Calculated properties

Crystal & Space group & System & Method & Result & experiment \\
\hline
TlMnCl3 & Pnma & - & r2SCAN+rVV10 & largest on-site spin moment 4.518 Bohr magnetons & TlMnCl3 (phase not stated): ordered moment 4.7 μB (for Mn, 77 K) \\
scheelite-type calcium molybdenum oxide & I41/a & Sr_{Ca} center, 25% Sr & DFT (LDA) & theoretical width of the largest electronic gap close to E_F 3.606 eV; theoretical HOMO-LUMO gap 3.606 eV & undoped CaMoO4 (tetragonal scheelite, I41/a): band gap 4.5 eV (single crystal, optical absorption) \\